{"compound": "Zr8Pd", "space_group": "I4/mmm", "method": "LDA", "remark": "doubtful: it includes the strain energy of another functional's geometry", "E_form [eV atom⁻¹]": -0.1}
{"compound": "RhCuGa2", "space_group": "I-4m2", "system": "with the lattice vectors of CoCuGa2", "method": "PBEsol", "frequency of the lowest Γ-point optical mode (negative values denote imaginary frequencies) [1/cm]": 116.2}
{"compound": "Mg4Al3GaAs4O4", "space_group": "P1", "method": "PBEsol", "E_form [eV atom⁻¹]": -1.4}
{"compound": "Ir5Pt", "space_group": "Cmmm", "system": "+1% isotropic strain within the (001) plane", "method": "PET-MAD-S 1.6 (machine-learned potential)", "frequency of the lowest Γ-point optical mode (negative values denote imaginary frequencies) [1/cm]": 87.64}
{"compound": "AgLaTe2", "space_group": "R-3m", "method": "r²SCAN+D4", "calculated band gap [eV]": 1.5}
{"compound": "YLiGa", "space_group": "P63/mmc", "system": "4 GPa", "method": "PBEsol", "D(E) averaged from about 0.2 eV below to about 0.2 eV above EF [states/eV per atom]": 1.046}
{"compound": "FrAgF5", "space_group": "C2/m", "method": "r²SCAN+D3(BJ)", "E_form [eV atom⁻¹]": -1.7}
{"compound": "Rb4AuBr2Cl", "space_group": "P2/m", "method": "PBEsol", "remark": "without LO-TO splitting", "highest optical phonon frequency at Γ [1/cm]": 108}
{"compound": "ScVO3", "space_group": "R3c", "method": "MACE-MPA-0 (machine-learned potential)", "cell volume per atom [Å³/atom]": 11}
{"compound": "ScHfCuZn", "space_group": "P4mm", "method": "r2SCAN", "cell volume per atom [Å³/atom]": 17}
{"compound": "wurtzite InN", "space_group": "P63mc", "method": "GFN1-xTB (tight binding)", "cell volume per atom [Å³/atom]": 17, "measured": "volume 15.39 Å³/atom (diffraction)"}
{"compound": "SrAg2Y", "space_group": "Fm-3m", "method": "PET-OMat-S (machine-learned potential)", "bulk modulus B [GPa]": 44}
{"compound": "LiCa2PSe", "space_group": "P4/mmm", "system": "ε_biax = -4.5% in the (001) plane, all other strains zero", "method": "GW (G0W0 from r²SCAN)", "calculated band gap [eV]": 2.6}
{"compound": "CuSeO3", "space_group": "P-1", "system": "8 GPa", "method": "r²SCAN+D3(BJ)", "remark": "not the ground state", "max. atomic spin moment ms [μ_B]": 0.668, "measured": "CuSeO3 (P21/c): ordered moment 0.73 μB (for Cu, the larger of two copper sites' moments, at 1.5 K, by neutron diffraction, on a powder and a single crystal)"}
{"compound": "Ag2ZnSnS3Te", "space_group": "Cm", "method": "HSE06", "calculated minimum direct band gap [eV]": 0.938}
{"compound": "NbW", "space_group": "Cmme", "method": "LDA", "cell volume per atom [Å³/atom]": 16}
{"compound": "RaAu2Cl6", "space_group": "Immm", "method": "r2SCAN", "D(E) averaged from about 0.2 eV below to about 0.2 eV above EF [states/eV per atom]": 0.132, "arithmetic mean of the Voigt and Reuss shear moduli [GPa]": 7.03, "aggregate Young's modulus Y (VRH) [GPa]": 19.64, "Hill-averaged Poisson ratio": 0.396, "aggregate compressional wave velocity VP [km/s]": 2.759, "transverse wave speed cT in a polycrystalline solid [km/s]": 1.145}
{"compound": "CsKIn2Pb2", "space_group": "P4mm", "method": "HSE06", "frequency of the lowest Γ-point optical mode (negative values denote imaginary frequencies) [1/cm]": 22.48}
{"compound": "GeSi8C", "space_group": "R3m", "system": "4 GPa", "method": "GFN1-xTB (tight binding)", "remark": "doubtful: the gap is so narrow that the bands may be crossed or inverted", "calculated minimum direct band gap [eV]": 0.145}
{"compound": "TiCu2Si", "space_group": "P4/mmm", "method": "HSE06", "remark": "doubtful: it relaxed to a cell whose proportions differ from the given one's by over 8%", "cell volume per atom [Å³/atom]": 13}
{"compound": "In2Al2P3As", "space_group": "R3m", "system": "+3% biaxial strain in the (0001) plane", "method": "HSE06", "a [angstrom]": 4.174, "unit-cell parameter c [angstrom]": 39.27, "mass density [g/cm3]": 3.797, "mean distance to the closest neighbouring atom [angstrom]": 2.460, "distance from indium to the closest atom in its first coordination shell [angstrom]": 2.556, "longest In–X distance (X = first-shell neighbor) [angstrom]": 2.629}
{"compound": "HfPb2GeO8", "space_group": "Cmm2", "method": "LMBJ", "effective mass of electrons [m_e]": 0.32}
{"compound": "Ca2AgSn", "space_group": "Fm-3m", "method": "LDA", "cell volume per atom [Å³/atom]": 24}
{"compound": "AgCu2Bi", "space_group": "Pmmn", "system": "with the lattice vectors of InCu2Bi", "method": "HSE06", "D(E) averaged from about 0.2 eV below to about 0.2 eV above EF [states/eV per atom]": 0.376}
{"compound": "In3GaSe4", "space_group": "R3m", "method": "r²SCAN+D3(BJ)-ATM", "E_form [eV atom⁻¹]": -0.6}
{"compound": "Ti2RhZn", "space_group": "Fm-3m", "method": "PET-OMAD-S (machine-learned potential)", "aggregate compressional wave velocity VP [km/s]": 4.971, "transverse wave speed cT in a polycrystalline solid [km/s]": 1.688, "Debye temperature from elastic constants [K]": 232.8}
{"compound": "MgRh2NiC", "space_group": "P4/mmm", "system": "ε_biax = -2.4% in the (110) plane, all other strains zero", "method": "PBEsol", "frequency of the lowest Γ-point optical mode (negative values denote imaginary frequencies) [1/cm]": 102.1}
{"compound": "Hf2Nb2N3", "space_group": "Imm2", "system": "with the lattice vectors of Hf2W2N3", "method": "r2SCAN", "EPC constant λ": 0.619, "electron mean free path at 300 K [nm]": 4.006}
{"compound": "Mg3Cu2Sn", "space_group": "P4/mmm", "method": "PET-OMAD-S (machine-learned potential)", "C44 [GPa]": 17.07, "Hill-averaged Poisson ratio": 0.344, "aggregate compressional wave velocity VP [km/s]": 4.157, "transverse wave speed cT in a polycrystalline solid [km/s]": 2.028, "Debye temperature from elastic constants [K]": 259.9}
{"compound": "CaMnRhP2", "space_group": "I-4m2", "system": "under uniaxial strain of -1% in the [100] direction", "method": "MACE-MPA-0 (machine-learned potential)", "remark": "without LO-TO splitting", "highest optical phonon frequency at Γ [1/cm]": 325}
{"compound": "Ba2SrW2O9", "space_group": "R-3m", "method": "r²SCAN+D3(BJ)", "effective mass of electrons [m_e]": 0.97}
{"compound": "Li2BaGeSe2S2", "space_group": "Fmm2", "method": "PBEsol", "remark": "without LO-TO splitting", "highest optical phonon frequency at Γ [1/cm]": 380}